{"compound": "IrSn2", "space_group": "Fm-3m", "system": "Pd substituting for Sn, 1 in 16", "method": "GGA-PBEsol", "energy of substitution [eV]": 0.7}
{"compound": "strontium dioxide", "space_group": "C2/c", "system": "(010) surface plane, 7.6 Å slab", "method": "HSE", "nearest-neighbor distance averaged over all atoms [Å]": 1.782, "film thickness t from the outermost nuclear positions [Å]": 5.749, "shortest interatomic distance [Å]": 1.455}
{"compound": "ZrFeRhGa", "space_group": "F4̄3m", "system": "(110) surface plane, 4.3 Å slab", "method": "GGA-PBEsol", "vacuum work function [eV]": 4.0}
{"compound": "Ta2O5", "space_group": "Cmcm", "system": "neutral Ta vacancy, 42-atom cell", "method": "SCAN+rVV10", "calculated largest energy gap near the Fermi level [eV]": 1.532, "calculated highest occupied to lowest unoccupied eigenvalue gap [eV]": 1.186, "expt.": "Ta2O5 (phase not stated): band gap = 4.0 eV (n-type)"}
{"compound": "Hf₂RuGe₂", "space_group": "P4/mbm", "method": "SevenNet-0 (machine-learned potential)", "remark": "without LO-TO splitting", "top zone-centre optical mode [1/cm]": 252}
{"compound": "In₃Ga₂P₂Sb₃", "space_group": "R3m", "system": "(112̄0) surface plane, 6.5 Å slab", "method": "r²SCAN", "γ_surf [J/m^2]": 0.5}
{"compound": "cadmium diarsenide", "space_group": "Pna2₁", "system": "(110) surface plane, 9.9 Å slab", "method": "GGA-PBEsol", "γ_surf [J/m^2]": 0.4}
{"compound": "BaSrGe₃", "space_group": "Cmcm", "system": "(100) surface plane, 9.7 Å slab", "method": "r²SCAN+D3(BJ)-ATM", "vacuum work function [eV]": 3.1}
{"compound": "LaPd₃In₂", "space_group": "P6₃/mmc", "system": "neutral La interstitial (Laᵢ), pure-element reservoirs, 36-atom supercell", "method": "r²SCAN+SOC", "remark": "doubtful", "E_form [eV]": 2.1}
{"compound": "chalcopyrite BeSiN2", "space_group": "I-42d", "method": "r²SCAN", "remark": "doubtful", "hole effective mass (harmonic mean over directions) [m_e]": 0.685}
{"compound": "LaAuO", "space_group": "P4/nmm", "system": "(101) surface plane, 7.0 Å slab", "method": "AM05", "VBM depth below vacuum [eV]": 3.6}
{"compound": "stannic sulfide", "space_group": "R3̄m", "system": "Sn-site vanadium (site 2 of 2), 1 out of 12", "method": "PET-OMat-S+D3(BJ) (machine-learned potential)", "energy of substitution [eV]": -0.4}
{"compound": "MnPdS2", "space_group": "R-3m", "system": "(11-20) surface, 7.8 Å film", "method": "vdW-DF2", "remark": "doubtful: it includes the strain energy of another functional's geometry", "γ_surf [J/m^2]": 0.5}
{"compound": "lanthanum metal", "system": "(0001) surface slab, around 15 angstroms thick, outermost lanthanum swapped out for calcium", "method": "GGA-PBEsol", "nearest-neighbor distance averaged over all atoms [Å]": 3.651, "vertical distance between the top and bottom atoms [Å]": 12.15, "first-neighbor distance from a substitutional site to the film's host atoms [Å]": 3.752}
{"compound": "Cd₂ZnSe₃", "space_group": "P31m", "system": "Se-site As (As_Se) (next to 3 Cd and 1 Zn), 1 out of 18", "method": "DSH", "calculated largest energy gap near the Fermi level [eV]": 0.984, "total spin moment per cell [μB]": 1, "largest atomic spin magnetic moment [μB]": 0.275, "expt.": "undoped Cd2ZnSe3 (alloy, P63mc): band gap = 1.99 eV (295 K, photoluminescence)"}
{"compound": "Ta₂SnO₆", "space_group": "C2/m", "system": "(110) surface plane, 10.6 Å slab", "method": "HSE", "calculated minimum direct band gap [eV]": 3.827}
{"compound": "TiV₂Se₆", "space_group": "C2/m", "method": "LDA", "magnetic moment per atom [μB/atom]": 0.2}
{"compound": "ZrNbTiGe₂", "space_group": "Cmmm", "method": "MS1", "remark": "doubtful: it includes the strain energy of another functional's geometry", "formation enthalpy [eV per atom]": -0.7}
{"compound": "In₆P₅As", "space_group": "Pmm2", "system": "In-site Zn (Zn_In) (site 4 of 4), 1 out of 12", "method": "HSE", "remark": "doubtful: it includes the strain energy of another functional's geometry", "energy of substitution [eV]": 1.0}
{"compound": "delta-Sb₂Te", "system": "Sb-site Mn (Mn_Sb) (site 3 of 3), 1 out of 24", "method": "rVV10", "density of states within about 0.4 eV of the Fermi energy [states/eV per atom]": 0.264, "spin polarisation near the Fermi level [%]": 13.86, "total spin moment per cell [μB]": 4.119, "largest atomic spin magnetic moment [μB]": 3.975}
{"compound": "Co₄NiCu", "space_group": "P6̄", "system": "neutral Cu monovacancy (V_Cu), 36-site supercell", "method": "r²SCAN+rVV10", "density of states within about 0.4 eV of the Fermi energy [states/eV per atom]": 0.809, "spin polarisation near the Fermi level [%]": -65.15, "largest atomic spin magnetic moment [μB]": 2.015}
{"compound": "Y4Ru2Ag", "space_group": "R-3m", "system": "(10-11) surface, 8.2 Å film", "method": "PBEsol+DMFT", "calculated bandgap energy [eV]": 0.0}
{"compound": "PtIn₆", "space_group": "P4/mmm", "system": "Pt-site Pd (Pd_Pt), 1 out of 4", "method": "LDA", "energy of substitution [eV]": 0.0}
{"compound": "In₃GaAl₂As₆", "space_group": "Pm", "system": "Al-site Ge (Ge_Al) (site 2 of 2), 1 out of 4", "method": "SOGGA11", "remark": "doubtful: it includes the strain energy of another functional's geometry", "energy of substitution [eV]": 1.9}
{"compound": "Cd₃HgS₄", "space_group": "Pmn2₁", "system": "(010) surface plane, 14.3 Å slab", "method": "PET-OMAD-S (machine-learned potential)", "γ_surf [J/m^2]": 0.3}
{"compound": "Zr₂B", "space_group": "R3m", "method": "r²SCAN", "volume per atom [Å3/atom]": 17}
{"compound": "MoSn2", "space_group": "I4/mcm", "system": "neutral Mo vacancy, 24-atom cell, Mo-rich", "method": "MS-B86bl", "remark": "doubtful: it includes the strain energy of another functional's geometry", "E_form [eV]": 1.0}
{"compound": "MgZn₃Se₃Te", "space_group": "P3m1", "system": "neutral Te antisite on the Se site (Te_Se) (next to 1 Mg and 3 Zn), pure-element reservoirs, 32-atom supercell", "method": "PET-MAD-S 1.6 (machine-learned potential)", "E_form [eV]": 0.6}
{"compound": "Co₂Ni₃Al₂", "space_group": "C2/m", "system": "(100) surface plane, 11.2 Å slab", "method": "HISS", "remark": "doubtful: the cells may be in different spin or electronic states, so their differences needn't come from the stated change", "largest atomic spin magnetic moment [μB]": 1.919}
{"compound": "Y₄InSnC₂", "space_group": "P6̄m2", "method": "BEEF-vdW", "density of states within about 0.2 eV of the Fermi energy [states/eV per atom]": 0.536}
{"compound": "FeRhCo2", "space_group": "I-4m2", "system": "(100) surface, 3.6 Å film", "method": "r²SCAN+rVV10", "vacuum work function [eV]": 4.5}
{"compound": "Li2UN2", "space_group": "P-3m1", "method": "GGA-PBEsol", "density of states within about 0.2 eV of the Fermi energy [states/eV per atom]": 0.756, "spin polarisation near the Fermi level [%]": 44.27, "largest atomic spin magnetic moment [μB]": 1.257}